DFT results

Formula  Space group  Functional  Remark  Total magnetic moment per atom [μB/atom]  expt.
LaNiSi2  Cmcm  r2SCAN  -  0.00  -
Al5 Co1  I4/mcm  r2SCAN  -  0.00  -
Ag1 Ba1 O2  P4/mmm  r2SCAN  -  0.00  -
MgIr2Sn2  P-3m1  optB86b-vdW  -  0.00  -
SrY2Se4  Pnma  r2SCAN+rVV10  -  0.00  -
Gd2 Mo4 O15  P1̄  r2SCAN  the magnetic order is undecided  0.00  -
Hf3 O8 Sn1  P1  r2SCANh  -  0.00  -
Ba1 Cu2 O2  I4₁/amd  r2SCAN+U  -  0.00  -
D019 Fe₃Sn  -  r2SCAN  -  2.00  saturation moment per atom = 1.7 μB (single crystal, 2 K, SQUID magnetometry)
Cd2 Mg1 O3  Cmc2₁  HSEsol  -  0.00  -
Cl1 Cu6 O8 Y1  Fm3̄m  r2SCAN  -  0.12  -
O8 Sn3 Zn2  C2/m  r2SCAN  -  0.00  -
Hf2Mn3Si  P63/mmc  r2SCAN  the magnetic order is undecided  0.24  -
Li2 Si2 Sr1 Zn2  R3̄m  PBEsol  -  0.00  -
L12 Fe₃Ga  Pm3̄m  r2SCAN  -  1.82  -
B1 N1 Nb2  Cmcm  r2SCAN  -  0.00  -
arsenopyrite-type FeAsTe  -  r2SCAN  -  0.00  -
Al1 Nb6 Sb1  Pm3̄  r2SCAN  the magnetic order is undecided  0.16  -
Ca1 Hg1 O2  R3̄m  r2SCAN  -  0.00  -
Cu2 Ge1 Mg1 S3 Se1  Cm  r2SCAN  -  0.00  -
Ga5 V2  P4/mbm  r2SCAN  -  0.00  -
Sc3GeS2  C2/m  r2SCAN  -  0.00  -
F4 Li2 V1  Imma  r2SCAN  -  0.00  -
Ag2 Ge1 Se2 Te1  Cmc2₁  HSE06+D3  -  0.00  -
O1 V8  P4₂/mnm  r2SCAN  -  0.00  -
ZrMoN  P-62m  r2SCAN  -  0.00  -
Sb3OSe3  P63/m  r2SCAN+rVV10  -  0.00  -
L10 TiGa  -  r2SCAN  -  0.00  -
O6 Sn1 Zr2  P3̄1m  r2SCAN  -  0.00  -
famatinite-type Cu₃AsSe₄  -  r2SCAN  -  0.00  -
La2(CN2)3  C2/m  r2SCAN  -  0.00  -
N2 Si1 Ti4  Cmcm  PBEsol  -  0.00  -